1. SiO2 (space group Cc, monoclinic): HLE17 calculated smallest direct gap 6.994 eV; vs observed: SiO2 (P42/mnm): optical gap = 8.75 eV (single crystal, 290 K, optical absorption threshold)
2. Hf2VS4Te2 (space group P3m1, trigonal): vdW-DF-C09 net moment 0.13 μB/atom
3. Mg3P2O8 (space group Cmce, orthorhombic), (001) plane strained biaxially by -2%: DFT-r2SCAN (remark: doubtful) hole mass (harmonic mean over directions) 2.375 m_e
4. CdGa4P4S (space group R3m, rhombohedral), (10-10) plane strained biaxially by +0.75%: DFT-r2SCAN volume 21.3 Å³/atom
5. Pb2AgCuS2F2 (space group P-4m2, tetragonal): LAK mean electron mass 0.68 m_e
6. C10H8BrN3O2 (space group P21/m, monoclinic), (001) plane strained biaxially by -1%: HSE06+D3(BJ) (remark: doubtful: the k-points may have missed a band edge, or a crossing of bands) hole mass (harmonic mean over directions) 4.278 m_e
7. YMnFeGe2 (space group I-4m2, tetragonal), (001) plane strained biaxially by -0.75%: DFT (LDA) volume 15.2 Å³/atom
8. Ba2IrO4 (space group I4/mmm, tetragonal): DFT-PBEsol elastic constant C33 215.3 GPa, elastic constant C44 43.38 GPa, Poisson's ratio (Hill average) 0.315, longitudinal speed of sound in a polycrystal 4.928 km/s, transverse speed of sound in a polycrystal 2.559 km/s, elastic Debye temperature 346.2 K
9. Cu4S3Se (space group P-4m2, tetragonal): DFT-PBEsol (remark: without LO-TO splitting) top optical phonon 322 cm-1
10. TaNbPd4 (space group Cmmm, orthorhombic), (001) plane strained biaxially by -1%: DFT-HSE06 volume 15.5 Å³/atom
11. MgZr4N5 (space group Immm, orthorhombic), (001) plane strained biaxially by +3%: DFT-r2SCAN density of states within about 0.2 eV of the Fermi level 0.254 states/eV per atom, energy relative to the unstrained cell 32.65 meV/atom, mean in-plane stress, positive in tension 14.18 GPa
12. Mo4RuPt2Ni (space group Amm2, orthorhombic): DFT-PBEsol density of states within about 0.2 eV of the Fermi level 0.980 states/eV per atom
13. Bi2Si3O9 (space group P63/m, hexagonal), +1.5% biaxial (10-10) strain at constant perpendicular cell length: SevenNet-l3i5 (machine-learned potential) energy relative to the unstrained cell 2.166 meV/atom, mean in-plane stress, positive in tension 1.535 GPa
14. ReWCr10 (space group P-1, triclinic), (001) plane strained biaxially by +1%: PET-OMat-S (machine-learned potential) energy relative to the unstrained cell 3.343 meV/atom, mean in-plane stress, positive in tension 4.280 GPa
15. CrPt5P (space group P4/mmm, tetragonal), spin spiral, turn angle 120°: AM05 net moment 0.00 μB/atom
16. 1T-PtSe2, (0001) plane strained biaxially by +0.75%: DFT (LDA) (remark: doubtful: it relaxed to a cell whose proportions differ from the given one's by over 8%) density of states within about 0.2 eV of the Fermi level 0.275 states/eV per atom, mean Fermi velocity 4.950 10⁵ m/s, energy relative to the unstrained cell 1.341 meV/atom, mean in-plane stress, positive in tension 1.568 GPa
17. CsNaMnH6 (space group F-43m): WC (remark: without LO-TO splitting) top optical phonon 1708 cm-1
18. Sc2TiVO6 (space group R3, rhombohedral): MACE-MPA-0 (machine-learned potential) (remark: not the ground state) shear modulus (Hill average) 76.84 GPa, Young's modulus (Hill average) 199.9 GPa, elastic constant C11 282.2 GPa, elastic constant C12 133.1 GPa, elastic constant C13 111.6 GPa, elastic constant C33 235.6 GPa
19. In2Sc3Ga2N7 (space group I4mm, tetragonal): DFT-PBEsol volume 11.2 Å³/atom
20. SrCaTi4O8 (space group Amm2, orthorhombic): DFT-HSE06 (remark: doubtful) calculated band gap 0.74 eV
21. ZrPdAuTl (space group F-43m): DFT-r2SCAN density of states within about 0.2 eV of the Fermi level 0.401 states/eV per atom, mean Fermi velocity 6.550 10⁵ m/s, shear modulus (Hill average) 16.61 GPa, Young's modulus (Hill average) 47.89 GPa, elastic constant C11 137.1 GPa, elastic constant C12 136.6 GPa
22. FeCoPd4Ni10 (space group C2/m, monoclinic), uniaxially strained by -1% along [010]: DFT-PBEsol longest distance from Ni to its first shell of neighbours 2.609 Å, mean transverse strain 0.357 %
23. BaCu2SiSe4 (space group I222, orthorhombic), uniaxially strained by -0.8% along [100]: DFT (LDA) calculated band gap 0.78 eV; vs observed: unstrained BaCu2SiSe4 (P3221): band gap = 2.62 eV (powder)
24. Ti2MnPt2CuIn2 (space group P-4m2, tetragonal): DFT-PBEsol transverse speed of sound in a polycrystal 1.652 km/s, elastic Debye temperature 222.9 K
25. Pd5Mg (space group P-62m, hexagonal): DFT-PBEsol volume 14.8 Å³/atom
26. C15H7Cl2N4O2 (space group P21/c, monoclinic), under 0.5 GPa pressure: rVV10 (remark: without LO-TO splitting) top optical phonon 3180 cm-1
27. Ga2Te3 (space group P61, hexagonal): GW (G0W0 from r2SCAN) calculated band gap 1.62 eV; vs observed: Ga2Te3 (F-43m): band gap = 1.1 eV (298 K)
28. Ag2O3 (space group Fdd2, orthorhombic), strained +3.38% in shear between [010] and [001]: DFT-PBEsol energy relative to the unstrained cell 2.203 meV/atom, shear stress 1.689 GPa
29. AgLaPt2Al2 (space group P-3m1, trigonal): PET-MAD-S 1.6 (machine-learned potential) shear modulus (Hill average) 42.02 GPa, Young's modulus (Hill average) 110.8 GPa, elastic constant C11 184.7 GPa, elastic constant C12 87.87 GPa, elastic constant C13 68.00 GPa, elastic constant C33 124.6 GPa
30. famatinite Cu3SbS4, uniaxially strained by -0.8% along [110]: DFT-PBEsol density of states within about 0.2 eV of the Fermi level 0.249 states/eV per atom, energy relative to the unstrained cell 0.309 meV/atom, uniaxial stress, positive in tension -0.607 GPa
31. BaYCu2Ge2 (space group P-3m1, trigonal): PET-OMat-S (machine-learned potential) (remark: without LO-TO splitting) top optical phonon 193 cm-1
32. Pb2MgCdSn2Se6 (space group C2, monoclinic), (010) plane strained biaxially by -1.5%: BEEF-vdW calculated band gap 0.15 eV